[optB88-vdW] C6H6O4 (P2_1), external pressure of 1 GPa: electron effective mass m* = 2.19 mₑ
[WC] Nb4CrOsB4 (P4/m): electronic DOS in a window of about ±0.2 eV centered on the Fermi energy = 0.497 states/eV per atom
[vdW-DF3-opt1] TaPd (Pm-3m): volume = 16.4 Å³/atom
[TASK] MAX-phase Ti2GaN, +0.75% [0001] uniaxial strain: electronic DOS in a window of about ±0.2 eV centered on the Fermi energy = 0.371 states/eV per atom
[DFT-PBEsol] Ca5Pt4 (C2/m), (001) biaxial strain, ε = +0.75%: computed energy band gap = 0.00 eV
[hybrid DFT (HSE06)] Al3N2As (Cmc21), +0.75% biaxial strain in the (001) plane: computed minimum vertical band gap = 2.946 eV, reciprocal of the direction-averaged inverse hole effective mass = 0.902 mₑ, elastic strain energy = 1.484 meV atom⁻¹, average in-plane normal stress (+ tensile, − compressive) = 2.416 GPa
[SevenNet-l3i5 (machine-learned potential)] PrTiGe (P4/nmm): volume = 23.0 Å³/atom [observed: volume 22.24 Å³/atom (diffraction)]
[vdW-DF2] arsenic telluride (C2/m): ν_VRH = 0.291
[DFT (r2SCAN)] NbSn2 (P6_422): electronic DOS in a window of about ±0.2 eV centered on the Fermi energy = 0.543 states/eV per atom
[hybrid DFT (HSE06)] pavonite (AgBi3S5), (100) biaxial strain, ε = +3%: computed minimum vertical band gap = 1.090 eV [observed: unstrained AgBi3S5 (C2/m): band gap 0.6 eV (polycrystal, 295 K, diffuse reflectance absorption edge)]
[r2SCAN-L] Pt5SSe8Te (P3m1), (0001) biaxial strain, ε = -1%: computed energy band gap = 0.00 eV
[DFT (r2SCAN)] Ag7Cd (Fmmm): B0 = 100 GPa
[HSEsol] Ir3RhCo6 (P3m1): electronic DOS in a window of about ±0.2 eV centered on the Fermi energy = 0.400 states/eV per atom, near-EF spin polarization = -7.08 %, maximum site-projected spin moment = 2.260 μ_B
[r2SCAN+D3(BJ)] C2N2S (Cmce): electron effective mass m* = 1.44 mₑ
[DFT (r2SCAN)] Co4ZnSi3 (R3), -2.4% biaxial strain in the (0001) plane: net magnetization = 0.27 Bohr magnetons per atom
[hybrid DFT (HSE06)] Pb5CdSeTe5 (P3m1), (0001) biaxial strain, ε = -1.6%: computed energy band gap = 0.84 eV